First-principles data

## monoclinic ordered GeS₀.₂₅Te₀.₇₅ (Pm, no. 6), +4.5% (010) biaxial strain
hybrid DFT (HSE06) results
remark: doubtful: the cells may differ in a second way, such as a distortion that only some of them made, so their differences needn't come from the stated change
calculated energy band gap: 0.65 eV

## Pb1 S1 Se1 Sn1, isolated sheet
HSEsol results
calculated energy band gap: 1.20 eV

## tetragonal Ba1 Hf1 O6 Sr1 Ti1 (P4₂/mmc, no. 131)
hybrid DFT (HSE06) results
calculated energy band gap: 3.73 eV

## tetragonal ordered Hf₀.₂₅Zr₀.₇₅O₂ (P4̄m2, no. 115), +3% (001) biaxial strain
PBE0@PBE results
calculated energy band gap: 6.27 eV

## rhombohedral Ge1 Mg2 O6 Si1 (R3, no. 146), +1% (0001) biaxial strain
PBE0@PBE results
calculated energy band gap: 7.38 eV

## monoclinic Ge3 Hf3 N8 (Pm, no. 6)
DFT-LDA results
calculated energy band gap: 1.49 eV

## orthorhombic Cu1 Hg1 Mg1 O3 (Pmm2, no. 25), at 12 GPa
SCAN results
calculated energy band gap: 0.00 eV

## YTaO4 (P-4m2), at 3 GPa
r²SCAN0 results
calculated energy band gap: 4.96 eV
lab value: YTaO4 (phase not stated): optical gap 5.1 eV (undoped, absorption and luminescence spectra)

## monoclinic Re1 Se6 Sn1 W1 (Cm, no. 8), -1% (001) biaxial strain
PBE+D3(BJ) results
calculated energy band gap: 0.00 eV

## rhombohedral F6 Pt1 Zn1 (R3̄, no. 148), +1% [112̄0] uniaxial strain
GW (G₀W₀@PBE) results
calculated energy band gap: 5.11 eV

## hexagonal α-Al₂S₃, +2% (0001) biaxial strain
vdW-DF-C09 results
calculated energy band gap: 3.04 eV
lab value: unstrained Al2S3 (P61): band gap 4.1 eV

## tetragonal Nb1 O4 Sc1 (P4̄m2, no. 115)
GW (G₀W₀@PBE) results
calculated energy band gap: 2.91 eV
lab value: Nb1 O4 Sc1 (P2/c): optical gap 4.8 eV (from a fit with excitons, not a Tauc plot, at room temperature, by diffuse reflectance, on a powder)

## TiSi2C3 (P3m1), -2.25% biaxial strain in the (0001) plane
DFT (PBEsol) results
calculated energy band gap: 0.97 eV

## trigonal Cd1 Hg1 S1 Se1 (P3m1, no. 156), under uniaxial strain of +1.6% in the [0001] direction, other dimensions fixed
PBEsol+D3 results
calculated energy band gap: 0.15 eV

## rhombohedral ordered AlAs₀.₅Sb₀.₅ (R3m, no. 160), -1% [112̄0] uniaxial strain
DFT (PBEsol) results
calculated energy band gap: 0.37 eV

## cubic Bi1 Na3 Se3 (P2₁3, no. 198)
HSE06@PBE results
calculated energy band gap: 2.53 eV